{"compound": "MoSTe", "space_group": "P-3m1", "system": "sheet, 1 layer", "method": "HSE06@PBE", "computed lowest direct bandgap [eV]": 2.099}
{"compound": "orthorhombic InGaAlAs₃", "space_group": "Imm2", "system": "(010)-oriented surface, 8.2 Å film", "method": "PBE", "E_vac − E_CBM [eV]": 3.86}
{"compound": "YSc3InN5", "space_group": "Imm2", "system": "(010) surface, 4.6 Å film", "method": "PBEsol", "E_vac − E_CBM [eV]": 2.72}
{"compound": "hexagonal TaWS₂Se₂", "space_group": "P6̄m2", "method": "LDA", "remark": "doubtful", "DOS within ~0.4 eV of EF [states/eV per atom]": 0.379}
{"compound": "orthorhombic NiCu₅", "space_group": "Cmmm", "method": "optB88-vdW", "DOS within ~0.2 eV of EF [states/eV per atom]": 0.358}
{"compound": "monoclinic InAlZnO₄", "space_group": "Cm", "method": "WC", "me* [m₀]": 0.25}
{"compound": "NiAs-type TiAs", "system": "(112̄0)-oriented surface, 9.0 Å film", "method": "PBEsol", "specific surface energy [J/m^2]": 1.62}
{"compound": "monoclinic MoSSe", "space_group": "Cm", "system": "free-standing 2D crystal, 1 layer", "method": "MACE-MPA-0+D3(BJ) (machine-learned potential)", "energy of cleavage [J/m^2]": 0.54}
{"compound": "trigonal GaIn₂P₂As", "space_group": "P3m1", "system": "neutral P-site vacancy (VP) (next to 1 Ga and 3 In), 24-atom cell, from the pure elements", "method": "SevenNet-0 (machine-learned potential)", "formation energy E_f [eV]": 1.83}
{"compound": "orthorhombic Mg₅Al₂Zn", "space_group": "Amm2", "method": "PBE", "crystal density [g/cm³]": 2.513, "average nearest-neighbor distance [angstrom]": 2.968, "length of lattice vector a [angstrom]": 5.011, "unit-cell parameter b [angstrom]": 6.120, "lattice constant c [angstrom]": 10.38, "average distance from Al to its 12 nearest neighbors [angstrom]": 3.036}
{"compound": "osbornite (TiN)", "system": "(110)-oriented surface, 8.9 Å film", "method": "LDA", "remark": "doubtful: it includes the strain energy of another functional's geometry", "specific surface energy [J/m^2]": 3.19}
{"compound": "cubic Co", "space_group": "Fd3̄m", "method": "SevenNet-0 (machine-learned potential)", "volume per atom [Å3/atom]": 11.4, "measured": "Co (Fm-3m): volume = 11.13 Å³/atom (diffraction)"}
{"compound": "orthorhombic LaNi₂Pt₃", "space_group": "Cmmm", "method": "optB88-vdW", "DOS within ~0.4 eV of EF [states/eV per atom]": 0.950, "spin polarization ratio near the Fermi energy [%]": -11.02, "maximum spin magnetic moment on a single atom [Bohr magnetons]": 0.244, "alloy formation enthalpy from the P6/mmm parent compounds LaNi₅ and LaPt₅ [meV atom⁻¹]": -57.94}
{"compound": "orthorhombic TaNb₅N₆", "space_group": "Pmm2", "system": "Hf substitutional on Nb (HfNb) (site 3 of 3), 10% Hf", "method": "PBE", "length of lattice vector a [angstrom]": 2.964, "unit-cell parameter b [angstrom]": 8.649, "lattice constant c [angstrom]": 5.136, "⟨d⟩ from the doped site to its 6 NNs [angstrom]": 2.269, "volume change per atom [%]": 0.821}
{"compound": "rhombohedral CuYOS", "space_group": "R3m", "system": "(112̄0)-oriented surface, 5.7 Å film", "method": "WC", "ionization potential (IP) [eV]": 3.86}
{"compound": "rutile MoO₂", "space_group": "P4₂/mnm", "method": "r2SCAN", "DOS within ~0.2 eV of EF [states/eV per atom]": 0.323}
{"compound": "Na2S", "system": "(111) film, about 11 Å thick, with Ag for the outermost Na", "method": "PBEsol", "E_vac − E_CBM [eV]": 4.71}
{"compound": "PbGeSi14", "space_group": "P-42m", "system": "neutral Pb interstitial, 32-atom cell, from the pure elements", "method": "revPBE", "remark": "doubtful: it includes the strain energy of another functional's geometry", "formation energy E_f [eV]": 4.46}
{"compound": "hexagonal GeO₂", "system": "N substitutional on O (NO), 5.56% N", "method": "PBEsol", "length of lattice vector a [angstrom]": 5.006, "lattice constant c [angstrom]": 5.710, "⟨d⟩ from the doped site to its 2 NNs [angstrom]": 1.851, "volume change per atom [%]": 0.076}
{"compound": "trigonal Mo₂SSe₃", "space_group": "P3m1", "system": "neutral Mo-site vacancy (VMo) (next to 3 S and 3 Se), 24-atom cell, from the pure elements", "method": "LDA", "remark": "doubtful: it includes the strain energy of another functional's geometry", "formation energy E_f [eV]": 5.96}
{"compound": "BN", "system": "neutral N vacancy in a sheet, under +1.6% of biaxial strain in its plane, 32-atom cell", "method": "PBE0@PBE", "computed maximum bandgap in the neighbourhood of the Fermi energy [eV]": 3.667, "computed occupied-unoccupied gap [eV]": 1.742, "net spin magnetization integrated over the cell [Bohr magnetons]": 1, "maximum spin magnetic moment on a single atom [Bohr magnetons]": 0.042}
{"compound": "rhombohedral Al₂SeS", "space_group": "R3m", "system": "neutral Al self-interstitial (Alᵢ), 28-atom cell", "method": "LDA", "remark": "doubtful", "net spin magnetization integrated over the cell [Bohr magnetons]": 0.000, "maximum spin magnetic moment on a single atom [Bohr magnetons]": 0.000}
{"compound": "rock-salt YAs", "method": "PBE", "DOS within ~0.4 eV of EF [states/eV per atom]": 0.114}
{"compound": "TiNiSi-type MnCoSi", "system": "(100)-oriented surface, 11.4 Å film", "method": "PBE", "specific surface energy [J/m^2]": 2.16}
{"compound": "SiC", "space_group": "P63/mmc", "system": "(10-10) surface, 7.4 Å film", "method": "PBE+D3", "remark": "doubtful: it includes the strain energy of another functional's geometry", "specific surface energy [J/m^2]": 3.40, "measured": "SiC (hexagonal, P63mc): mean surface energy = 3 J/m²"}
{"compound": "Al2PAs", "space_group": "P-4m2", "system": "Ge substituting for As, 1 in 8", "method": "LDA", "ΔE_sub [eV]": 1.98}
{"compound": "orthorhombic PtPdSi₂", "space_group": "Pmn2₁", "system": "(100)-oriented surface, 3.6 Å film", "method": "PBE", "average nearest-neighbor distance [angstrom]": 2.433, "distance between the top and bottom atomic planes of the slab [angstrom]": 2.578, "minimum distance between any two atoms [angstrom]": 2.433}
{"compound": "tetragonal CeCu₂Ge₂", "space_group": "I4/mmm", "system": "(100)-oriented surface, 8.2 Å film", "method": "PBEsol", "WF [eV]": 4.01}
{"compound": "hexagonal NbMoN₂", "space_group": "P6₃/mmc", "method": "PBE", "length of lattice vector a [angstrom]": 2.909, "lattice constant c [angstrom]": 11.47, "crystal density [g/cm³]": 8.567, "average nearest-neighbor distance [angstrom]": 2.206, "minimum distance between any two atoms [angstrom]": 2.203}
{"compound": "hexagonal Lu", "space_group": "P6₃/mmc", "method": "r²SCAN+D3(BJ)", "DOS within ~0.2 eV of EF [states/eV per atom]": 1.552, "⟨vF⟩ [10⁵ m/s]": 3.238}
{"compound": "trigonal Li₃Cl₂Br", "space_group": "P3m1", "method": "PET-OMat-S (machine-learned potential)", "polycrystalline shear modulus in the Voigt-Reuss-Hill approximation [GPa]": 8.03, "isotropic Young's modulus in the Voigt–Reuss–Hill (VRH) scheme [GPa]": 21.52, "elastic constant C11 [GPa]": 33.60, "elastic constant C12 [GPa]": 17.85, "elastic constant C13 [GPa]": 15.89, "elastic constant C33 [GPa]": 35.86}
{"compound": "trigonal VBGe₂", "space_group": "P3m1", "method": "PET-MAD-S 1.6 (machine-learned potential)", "polycrystalline shear modulus in the Voigt-Reuss-Hill approximation [GPa]": 31.56, "isotropic Young's modulus in the Voigt–Reuss–Hill (VRH) scheme [GPa]": 83.50, "elastic constant C11 [GPa]": 144.6, "elastic constant C12 [GPa]": 70.74, "elastic constant C13 [GPa]": 29.64, "elastic constant C33 [GPa]": 160.4}